DFT results

| formula | symmetry | method | result | experiment |
|---|---|---|---|---|
| MgZr3NiIr2Al2 | Amm2 | r2SCAN | plasma frequency 3.44 eV; rms Fermi velocity 3.65 ×10⁵ m/s; resistivity times mean free path 17.2 ×10⁻¹⁶ Ω m²; lowest plasma frequency 2.10 eV; highest plasma frequency 5.02 eV; resistivity times mean free path along best axis 8.80 ×10⁻¹⁶ Ω m² | - |
| F4 Hg1 Pd1 | P21/c | r2SCAN | electron density of states mass 0.55 m_e; effective density of conduction states at 300 K 1e+19 per cm³; distance to the next conduction band of its spin 1.12 eV; hole mass 3.3 m_e; hole density of states mass 4.1 m_e; effective density of valence states at 300 K 2.1e+20 per cm³ | - |
| La2Pt7Al12 | P-6 | r2SCAN | plasma frequency 3.34 eV; rms Fermi velocity 5.53 ×10⁵ m/s; resistivity times mean free path 25.6 ×10⁻¹⁶ Ω m²; lowest plasma frequency 2.02 eV; highest plasma frequency 5.03 eV; resistivity times mean free path along best axis 12.0 ×10⁻¹⁶ Ω m² | - |
| Ce4Pu3O12 | P-1 | r²SCAN+U | largest spin moment within a sphere 3.95 μB | - |
| Pt1 Rb2 S2 | Cmc21 | r²SCAN+rVV10 | volume 26.6 Å³/atom | Pt1 Rb2 S2 (Immm): volume 26.33 Å³/atom (diffraction) |
| As1 Mn2 Na1 O6 | R3 | r²SCAN+U | electron effective mass 4.00 m_e | - |
| Na4Cd3(CO3)4(OH)2 | P21/c | r²SCAN+rVV10 | hole mass (along a) 2.6 m_e; hole mass (normal to the ab plane) 4.8 m_e; hole mass (along b) 5.7 m_e | - |
| Cl2 Cu1 I2 Rb2 | Cmce | r²SCAN+U+rVV10 | electrons per atom (filled shells, Rb 4p) 6.0; band centre from the valence band top (filled shells, Rb 4p) -9.45 eV; electrons per atom (filled shells, Cu 3d) 9.5; band centre from the valence band top (filled shells, Cu 3d) -3.27 eV; electrons per atom (filled shells, I 5p) 5.5; band centre from the valence band top (filled shells, I 5p) -0.85 eV | - |
| Ag1 F3 Zn1 | R-3c | r2SCAN | electrons per atom (filled shells, Ag 4d) 10; band centre from the valence band top (filled shells, Ag 4d) -0.39 eV; electrons per atom (filled shells, Zn 3d) 10; band centre from the valence band top (filled shells, Zn 3d) -3.75 eV; electrons per atom (filled shells, F 2p) 5.8; band centre from the valence band top (filled shells, F 2p) -3.60 eV | - |
| C4H6S4 | P21/c | r²SCAN + SOC | valence spin splitting 0.00 meV; valence spin splitting coefficient α 0.00 eV Å; conduction spin splitting 0.00 meV; conduction spin splitting coefficient α 0.00 eV Å | - |
| Co5 Ta1 V2 | I4/mmm | r2SCAN | absorption of a small sphere in water (400 to 700 nm) 8.4 μm²/μm³; absorption of a small sphere in water (700 to 1350 nm) 3.3 μm²/μm³ | - |
| Ge4 Mn1 Pt3 Sr2 | P-4m2 | r2SCAN | field gradient Vzz (Sr) 1.80 ×10²¹ V/m²; field gradient's asymmetry (Sr) 0.37; quadrupole coupling size (Sr) 13.3 MHz; highest NQR line (Sr) 2.19 MHz; field gradient Vzz (Mn) 1.71 ×10²¹ V/m²; field gradient's asymmetry (Mn) 0.00 | - |
| Cu1 Sc2 Se1 | Cmcm | r2SCAN | resistivity times mean free path along worst axis 51.0 ×10⁻¹⁶ Ω m² | - |
| As1 Cu2 Fe1 O6 | P1 | r²SCAN+U | elastic constant (C24) 11.5 GPa; elastic constant (C25) -1.9 GPa; elastic constant (C26) -7.3 GPa; elastic constant (C34) 35.0 GPa; elastic constant (C35) 10.1 GPa; elastic constant (C36) -11.3 GPa | - |
| F4 Hg1 Ra1 | C2/c | HSE06 | theoretical least direct gap 4.41 eV; theoretical band gap with spin-orbit coupling 4.26 eV; theoretical least direct gap with spin-orbit coupling 4.27 eV | - |
| CaMg2Ru | Cmcm | r2SCAN | absorption of a small sphere in water (400 to 700 nm) 17 μm²/μm³; absorption of a small sphere in water (700 to 1350 nm) 5.9 μm²/μm³ | - |